Computed values

compound & symmetry & functional & remark & result & measured \\
\hline
Cu2UI8 & C2/m & r²SCAN+rVV10 & - & formation energy -0.55 eV/atom & - \\
Pu$_{2}$Sc$_{2}$CBi$_{2}$ & I4/mmm, tetragonal & DFT-r2SCAN & - & magnetisation 0.81 T; spin polarisation at Fermi level 95 % & - \\
BiIn$_{2}$Te$_{4}$ & P4/nnc, tetragonal & r²SCAN+rVV10 shifted to the HSE06 gap & - & theoretical onset above band gap 0.25 eV; onset of direct absorption at 10 per μm 2.33 eV; direct absorption at 589 nm 3.2 per μm; efficiency of an ideal solar cell 0.5 μm thick by direct absorption 23.0 % & - \\
TmCo3B2 & P6/mmm & DFT-r2SCAN & - & volume 10.5 Å³/atom & volume 10.85 Å³/atom (diffraction) \\
SrCuSn$_{2}$ & Cmcm, orthorhombic & DFT-r2SCAN & - & mean interband ε2 from 800 to 2500 nm 18 & - \\
ScHfRuRh & F-43m, cubic & DFT-r2SCAN & - & unscreened plasma energy of free electrons 3.72 eV; lowest plasmon 12.11 eV; plasmonic quality −ε1/ε2 at 633 nm 0.10; sunlight absorbed by an opaque piece 44 %; daylight through a 10 nm film 33 %; mean interband ε2 from 800 to 2500 nm 45 & - \\
Sc$_{3}$Pd$_{12}$Ga & P4/mmm, tetragonal & DFT-r2SCAN & - & plasma frequency 3.70 eV; rms Fermi velocity 3.44 ×10⁵ m/s; resistivity times mean free path 14.5 ×10⁻¹⁶ Ω m²; lowest plasma frequency 2.94 eV; highest plasma frequency 4.03 eV; resistivity times mean free path along best axis 12.7 ×10⁻¹⁶ Ω m² & - \\
Cu(NH$_{3}$)$_{2}$Br & C2/c, monoclinic & DFT-r2SCAN & - & r2SCAN gap without the coupling 2.39 eV & - \\
InAsS$_{3}$ & Pnma, orthorhombic & r²SCAN + spin-orbit coupling & - & r2SCAN gap with the coupling 1.12 eV & - \\
VRh$_{3}$Al$_{2}$ & P4/mmm, tetragonal & DFT-r2SCAN & - & plasma frequency 3.41 eV; rms Fermi velocity 4.11 ×10⁵ m/s; resistivity times mean free path 18.8 ×10⁻¹⁶ Ω m²; lowest plasma frequency 2.99 eV; highest plasma frequency 4.13 eV; resistivity times mean free path along best axis 13.6 ×10⁻¹⁶ Ω m² & - \\
CdGa4Sb4S & R3m & r²SCAN+rVV10 & - & hole mass (in the ab plane) 0.28 m_e; hole mass (along c) 5.2 m_e & - \\
NaAuNpTe$_{3}$ & Cmcm, orthorhombic & r²SCAN+rVV10 & - & energy above hull 41 meV/atom; cohesive energy 3.77 eV/atom; density 7.86 g/cm³; formation energy with spin-orbit coupling -0.865 eV/atom & - \\
Ag5V12O32 & Cm & r²SCAN+U & - & net magnetic moment 0.02 μB/atom & - \\
CsAgTcF$_{6}$ & P-31c, trigonal & DFT-r2SCAN & - & formation energy -2.38 eV/atom & - \\
Rb$_{2}$Hg$_{3}$ZnF$_{12}$ & R-3m, rhombohedral & DFT-HSE06 & - & theoretical band gap 0.00 eV & - \\
Pb$_{3}$Zn$_{3}$V$_{2}$TeO$_{14}$ & P321, trigonal & DFT-r2SCAN & - & electrons per atom (filled shells, V 3d) 3.0; band centre from the valence band top (filled shells, V 3d) -3.10 eV; electrons per atom (filled shells, Te 5s) 0.7; band centre from the valence band top (filled shells, Te 5s) -9.46 eV; electrons per atom (filled shells, Te 5p) 1.2; band centre from the valence band top (filled shells, Te 5p) -5.24 eV & - \\
C$_{14}$H$_{18}$Cl$_{4}$MoN$_{2}$ & C2/m, monoclinic & r²SCAN+rVV10 & - & mean Bader charge (N) -1.36 e; mean Bader charge (H) 0.06 e; mean Bader charge (Mo) 2.02 e; mean Bader charge (C) 0.14 e; mean Bader charge (Cl) -0.57 e & - \\
Ba$_{2}$MnZrTe$_{5}$ & Cmc2$_{1}$, orthorhombic & r²SCAN+rVV10 & - & quadrupole coupling size (Zr) 28.9 MHz; highest NQR line (Zr) 8.64 MHz & - \\
Sc$_{2}$IrPtAl$_{4}$ & Amm2, orthorhombic & DFT-r2SCAN & - & formation energy -0.98 eV/atom & - \\
MoPd5Pt2 & Pbam & DFT-r2SCAN & - & interband ε2 (0.5 eV) 112; interband ε2 (0.75 eV) 95; interband ε2 (1 eV) 94; interband ε2 (1.25 eV) 74; interband ε2 (1.5 eV) 64; interband ε2 (2 eV) 35 & - \\
Sc$_{3}$Mg$_{2}$Ni$_{2}$ & Cmmm, orthorhombic & DFT-r2SCAN & metallic, and in good metals electrons carry most of the heat & bulk over shear modulus 2.16; longitudinal sound speed 5.34 km/s; transverse sound speed 2.86 km/s; mean sound speed 3.19 km/s; Debye temperature 353 K; minimum lattice thermal conductivity 0.85 W/(m K) & - \\
BaIr$_{2}$Al$_{9}$ & P6/mmm, hexagonal & DFT-r2SCAN & - & interband ε2 (3 eV) 19; interband ε2 (5 eV) 7.1 & - \\
Sr2LaCu2GaO7 & Ima2 & DFT-r2SCAN & - & mean Bader charge (Sr) 1.62 e; mean Bader charge (La) 2.10 e; mean Bader charge (Cu) 1.08 e; mean Bader charge (Ga) 1.85 e; mean Bader charge (O) -1.33 e & - \\
La$_{2}$Co$_{3}$PdAs$_{4}$ & P-4m2, tetragonal & DFT-r2SCAN & - & states at the Fermi level per eV per atom of its element (La 5d) 0.36; states at the Fermi level per eV per atom of its element (La 4f) 0.082; states at the Fermi level per eV per atom of its element (Co 3d) 0.57; states at the Fermi level per eV per atom of its element (Pd 4d) 0.19; states at the Fermi level per eV per atom of its element (As 4s) 0.024; states at the Fermi level per eV per atom of its element (As 4p) 0.19 & - \\
FeB-type YNi & - & DFT-r2SCAN & - & absorption of a small sphere in water (400 to 700 nm) 17 μm²/μm³; absorption of a small sphere in water (700 to 1350 nm) 4.8 μm²/μm³ & - \\
Yb$_{2}$RhRuO$_{6}$ & C2/m, monoclinic & DFT-r2SCAN & - & states at the Fermi level 0.85 per eV per atom & - \\
Tl$_{3}$Cu$_{3}$Ta$_{2}$S$_{8}$ & C2, monoclinic & r²SCAN + spin-orbit coupling & - & valence spin splitting 0.00 meV; conduction spin splitting 50 meV; conduction spin splitting coefficient α 0.59 eV Å & - \\
Tb2TeS2 & Immm & r²SCAN+rVV10 & - & formation energy -2.17 eV/atom & - \\
Ti$_{3}$C$_{2}$O & C2/m, monoclinic & DFT-r2SCAN & metallic, and in good metals electrons carry most of the heat & electronic thermal conductivity by Wiedemann Franz at 300 K 42 W/(m K); bulk over shear modulus 1.43; longitudinal sound speed 9.75 km/s; transverse sound speed 5.86 km/s; mean sound speed 6.48 km/s; Debye temperature 896 K; minimum lattice thermal conductivity 2.6 W/(m K) & - \\
VCrMn & P4mm & DFT-r2SCAN & - & magnetisation 0.061 T; spin polarisation at Fermi level -24 % & - \\
FeAs$_{2}$ & Pnnm, orthorhombic & DFT-HSE06 & - & theoretical band gap 1.31 eV & band gap 0.2 eV (marcasite) \\
Sc$_{2}$ZnS & Cmcm, orthorhombic & DFT-r2SCAN & - & elastic constant (C11) 127 GPa; elastic constant (C12) 42.7 GPa; elastic constant (C13) 90.6 GPa; elastic constant (C22) 193 GPa; elastic constant (C23) 53.7 GPa; elastic constant (C33) 134 GPa & - \\